Calculated properties

| Formula | Symmetry | System | experiment | Method | Remark | Volume [Å³ per atom] |
|---|---|---|---|---|---|---|
| GeSi3O8 | P2/m | - | - | rigid-ion Morse (force field) | - | 8.6 |
| Ga5P2As3 | I-4m2, No. 119 | -1.6% equibiaxial strain in (001) | - | DFT (LDA) | - | 20.7 |
| FePSe3 | R-3, No. 148 | -0.5% equibiaxial strain in (0001) | unstrained FePSe3 (R3): volume 22.43 Å³/atom (diffraction) | PBE+D3(BJ) | doubtful | 18.7 |
| Heusler Pd2MnSb | Fm-3m, No. 225 | - | volume 16.48 Å³/atom (diffraction) | SevenNet-0 (machine-learned potential) | - | 17.0 |
| ZrTiGe2 (zirconium titanium germanide) | Amm2, No. 38 | -1.5% [100] uniaxial strain | - | DFT-PBE | - | 17.8 |
| MgZnSe2 | P4/mmm | - | - | optB88-vdW | - | 20.1 |
| Pb2SeTe | R-3m | - | - | GFN1-xTB (tight binding) | - | 27.9 |
| MgSc7 | P-6m2 | -1.2% biaxial strain in the (0001) plane | - | DFT (LDA) | - | 22.0 |
| vacancy-ordered double perovskite Rb2TeCl6 | Fm-3m, No. 225 | - | volume 29.77 Å³/atom (diffraction) | revPBE+D3(BJ) | - | 30.6 |
| SnTi3Se8 (tin titanium selenide) | P-4, No. 81 | - | - | DFT (LDA) | - | 25.6 |
| 4H-Ge | - | - | Ge (Fd-3m): volume 22.64 Å³/atom (298 K, diffraction) | Tersoff (force field) | - | 22.6 |
| Li4GeSiTe6 | Cm, No. 8 | - | - | PET-OMat-S (machine-learned potential) | - | 30.8 |
| intermetallic Li3Cu | Pm-3m, No. 221 | - | - | DFT-r2SCAN | - | 15.0 |
| In3Te2S | P-3m1, No. 164 | -0.75% equibiaxial strain in (0001) | - | DFT-r2SCAN | - | 27.5 |
| Pb6Se5Te | P-6m2, No. 187 | - | - | DFT (LDA) | - | 35.4 |
| Cd4SSe2Te | Pm, No. 6 | -0.75% [010] uniaxial strain | - | PET-MAD-S 1.6 (machine-learned potential) | - | 29.4 |
| Cd2ZnS3 (cadmium zinc sulfide) | I-4m2, No. 119 | - | - | Stillinger-Weber (force field) | - | 23.0 |
| ScGa3N4 (scandium gallium nitride) | P-6m2, No. 187 | 1.5 GPa | - | PET-OMat-S (machine-learned potential) | - | 11.9 |
| cubic SnP | - | -3% [001] uniaxial strain | - | vdW-DF2 | - | 25.1 |
| MnP-type PdSi | - | - | volume 14.51 Å³/atom (diffraction) | PET-OMat-S (machine-learned potential) | - | 15.1 |
| Ag2Cu3Se4 (silver copper selenide) | P-43m, No. 215 | +0.8% equibiaxial strain in (001) | - | DFT (LDA) | - | 21.1 |
| Sc2InN3 (scandium indium nitride) | I4/mmm, No. 139 | -0.75% [110] uniaxial strain | - | MACE-MPA-0+D3(BJ) (machine-learned potential) | - | 11.7 |
| L12 PtFe3 | Pm-3m | - | volume 12.97 Å³/atom (diffraction) | DFT-PBEsol | - | 12.3 |
| W3ReS8 (tungsten rhenium sulfide) | P-6m2, No. 187 | - | - | PBE+D3(BJ) | - | 17.3 |